According to DFT (r2SCAN), SrAl2Si2 (space group P-3m1, #164) (at 3 GPa) has a unit-cell edge length a of 4.135 angstrom, a cell length c of 7.311 angstrom, a ρ_calc of 3.033 g/cc, an average nearest-neighbor distance of 2.623 angstrom, a d_min(Si–first shell) of 2.498 angstrom and a maximum distance from Si to its first-shell neighbors of 2.551 angstrom. Experiment gives SrAl2Si2 (P-3m1) at ambient pressure a = 4.183, c = 7.41 Å (single crystal, 90 K, single-crystal diffraction).
At the DFT (PBE) level, Hf3NbN4 (space group R-3m, #166) shows a unit-cell edge length a of 3.196 angstrom, a cell length c of 31.18 angstrom, a ρ_calc of 12.36 g/cc and an average nearest-neighbor distance of 2.246 angstrom.